{"formula": "CsCl-type iron monoaluminide", "case": "sheared by +4.5% between the [001] and [110] axes", "xc": "MN15-L", "theoretical band gap E_g [eV]": 0.00, "experimental value": "unstrained FeAl (Pm-3m): band gap 0 eV (metallic, no gap)"}
{"formula": "NaTaO3", "sg": "Fd-3m", "xc": "LAK", "theoretical band gap E_g [eV]": 2.97, "experimental value": "NaTaO3 (perovskite, Pnma): band gap 4.0 eV (powder, solid-state synthesis at 850 °C)"}
{"formula": "SC16 GaAs", "sg": "Pa-3", "case": "+1% uniaxial strain along [110]", "xc": "r2SCAN", "theoretical band gap E_g [eV]": 0.00, "experimental value": "unstrained GaAs (sphalerite, F-43m): band gap 1.43 eV (at Γ)"}
{"formula": "LaInS2", "sg": "R-3m", "case": "-3% biaxial strain in the (0001) plane", "xc": "WC", "theoretical band gap E_g [eV]": 1.44}
{"formula": "VCo", "sg": "Pm-3m", "case": "+3% uniaxial strain along [111], other dimensions held", "xc": "HSE06", "theoretical band gap E_g [eV]": 0.00}
{"formula": "UCdO4", "sg": "R-3m", "case": "+4.5% biaxial strain in the (0001) plane", "xc": "HSE06", "theoretical band gap E_g [eV]": 3.53}
{"formula": "CaHfN2O8", "sg": "P-3", "xc": "r2SCAN", "theoretical band gap E_g [eV]": 4.14}
{"formula": "orthorhombic zinc metasilicate", "sg": "#72", "case": "ε = +2% along [001], all other strain components zero", "xc": "WC", "theoretical band gap E_g [eV]": 3.42}
{"formula": "monoclinic Cu4ScInAl2S4Se4", "sg": "#5", "case": "(100) biaxial strain, ε = +2%", "xc": "HSE06", "theoretical band gap E_g [eV]": 2.01}
{"formula": "rhombohedral LiTiSe2", "sg": "#166", "xc": "HSE06", "theoretical band gap E_g [eV]": 0.00}
{"formula": "trigonal Ti2SnSe6", "sg": "#162", "xc": "HLE17", "theoretical band gap E_g [eV]": 0.00}
{"formula": "alpha-Bi2SeO5", "case": "biaxially strained by +4.5% in the (010) plane, cell otherwise fixed", "xc": "HSE06+D3(BJ)", "theoretical band gap E_g [eV]": 4.17}